Calculated properties

Task: estimate the r2SCAN+D3(BJ)-ATM result for the (10-10) face of lanthanum yttriate (LaYO3) (R32) (5.2 Å thin film).
Answer: electron affinity 1.50 eV

Q: What does GGA-PBE give for CoTc (P4/mmm)?
A: The cell volume per atom is 12.3 A^3/atom.

Q: What does GGA-PBEsol give for HfS4Sn (Imma)?
A: The cell volume per atom is 22.8 A^3/atom.

Q: What does HSE06@PBE give for the (110) face of zinc-blende SiSn (H-terminated 8.6 Å slab)?
A: The theoretical minimum direct band gap is 1.778 eV.

Task: estimate the PBEsol+D3(BJ) result for a 2D form of BiO2S4Sb3 (remark: doubtful: it includes the strain energy of another functional's geometry).
Answer: mixing enthalpy ΔH_mix with respect to Sb2OS2 and Bi2OS2 in the same 2D structure 19.07 meV per atom

As measured, SnS2 (P-3m1) has an ionisation energy of 6.44 eV (single crystal, 300 K, slight surface contamination, possible band bending, XPS).
Q: What does r2SCAN+D3(BJ) give for a sheet of 2H-SnS2 (P-3m1) (5 layers)?
A: The ionization potential is 6.89 eV.

Task: estimate the PBE+D3(BJ) result for a neutral P vacancy in Mg4P2Se (P4/mmm) (28-atom cell, from the pure elements) (remark: doubtful: it includes the strain energy of another functional's geometry).
Answer: formation enthalpy 0.46 eV

Q: What does GGA-PBEsol give for PdSSe (P21/c)?
A: The a-axis length is 7.233 Å, the length of lattice vector b is 5.631 Å, the unit cell dimension c is 5.742 Å, the volumetric mass density is 6.178 g/cm^3, the average distance from each atom to its closest neighbor is 2.288 Å and the β (conventional cell) is 91.49 deg.

Experimentally, bulk LiNbO3 (R3c) has a smallest direct gap of 4.12 eV (optical absorption).
Q: What does HSE06@PBE give for the (11-20) face of ferroelectric lithium metaniobate (10.3 Å thin film)?
A: The theoretical minimum direct band gap is 5.070 eV.

Q: What does GGA-PBEsol give for the (0001) face of GaInO3 (R-3) (18.8 Å thin film)?
A: The ionization potential is 6.24 eV.

Q: What does PBE+D3(BJ) give for a 2D form of S4Ta2Zn (P-3m1) (2 monolayers)?
A: The cleavage energy E_cl is 0.59 J m-2.

Q: What does GGA-PBEsol give for a neutral Si vacancy (site 2 of 2) in HfZrSi2O8 (I-4m2) (36-atom cell, from the pure elements)?
A: The formation enthalpy is 15.40 eV.

Task: estimate the GGA-PBE result for the (001) face of galena (lead monosulfide) (Fm-3m) (12.1 Å thin film).
Answer: average distance from each atom to its closest neighbor 2.745 Å, slab thickness d between the centres of the outermost atoms 8.946 Å and shortest interatomic contact 2.739 Å

Q: What does r²SCAN give for N-site C (CN) in As2In3N (P3m1) (1 of 4 replaced)?
A: The energy of substitution is 1.69 eV.

Q: What does HSE06+D3(BJ) give for a 2D form of cadmium diiodide (CdI2) (R3m) (3 monolayers)?
A: The electron affinity is 3.66 eV.

Task: estimate the vdW-DF-cx result for the (100) face of CNbTaTe (Imm2) (8.0 Å thin film).
Answer: workfunction 4.23 eV

Task: estimate the PET-OMAD-S (machine-learned potential) result for the (100) face of RuSeTe (Pmn21) (5.9 Å thin film).
Answer: E_surf 1.20 J m-2

Task: estimate the HSE result for the (110) face of Pb4SSe3 (P4/mmm) (12.1 Å thin film) (remark: doubtful: the k-points may have missed a band edge, or a crossing of bands).
Answer: theoretical VBM–CBM gap 1.60 eV

Q: What does GGA-PBE give for the (11-20) face of COW2 (P3m1) (8.8 Å thin film)?
A: The near-Fermi-level density of states (DOS, window half-width ≈ 0.2 eV) is 0.342 states/eV per atom.

Q: What does DFT-LDA give for the (11-20) face of PbS2Ta (P63/mmc) (6.6 Å thin film)?
A: The E_surf is 1.30 J m-2.

Experimentally, C (P63/mmc) has a band gap of 0.0 eV (film, 1 layer, electrical transport in field-effect transistors).
Q: What does PW91 give for a 2D form of graphite (carbon) (P63/mmc) (3 monolayers)?
A: The theoretical VBM–CBM gap is 0.00 eV.

Q: What does PW91 give for the (010) face of Si2TiZr (P21/m) (3.7 Å thin film)?
A: The near-Fermi-level density of states (DOS, window half-width ≈ 0.2 eV) is 0.722 states/eV per atom.

Q: What does GGA-PBE give for the (010) face of AgAl3TaTi (Amm2) (6.0 Å thin film)?
A: The average distance from each atom to its closest neighbor is 2.768 Å, the slab thickness d between the centres of the outermost atoms is 4.211 Å and the shortest interatomic contact is 2.677 Å.

When Sb2Se2Te (R3m) is measured, the volume is 28.79 Å³/atom (diffraction).
Q: What does PBE+D3(BJ) give for Sb2Se2Te (R3m)?
A: The cell volume per atom is 27.9 A^3/atom.